Compound	Symmetry	System	Functional	Remark	Volume [Å³ per atom]	observed
Ni3CuAl2	P3m1, #156	(11-20) plane strained biaxially by +1.2%	EAM (force field)	doubtful: it relaxed to a cell whose proportions differ from the given one's by over 8%	13	-
Pb3SnTe4	C2/m, #12	(001) plane strained biaxially by +1%	r²SCAN	-	35	-
NbW3S4Se4	Imm2, #44	uniaxial [001] strain of +2%	rVV10	-	21	-
CaSbAsO6	P-31m, #162	-	OFR2	-	13	-
tetragonal Mo2B	-	-	r²SCAN	-	12	volume = 12.15 Å³/atom (diffraction)
Ge6H12N3OP	R3m, #160	-	r²SCAN+D3(BJ)	-	13	-
CuCoBr2I2	P1, #1	-	r²SCAN	-	33	-
ZrPt2In	P4/mmm, #123	-	r²SCAN	-	18	-
NbW2Al	I4/mmm, #139	-	PET-OMat-S (machine-learned potential)	-	16	-
In3AlP4	R-3m, #166	uniaxial [0001] strain of -3%	r²SCAN	-	19	-
IrCu2Ni	I4/mmm, #139	(100) plane strained biaxially by -0.8%	PET-OMat-S (machine-learned potential)	-	12	-
Pd2AuAgSn4	P-3m1	+1% uniaxial strain along [0001]	PET-OMat-S (machine-learned potential)	-	22	-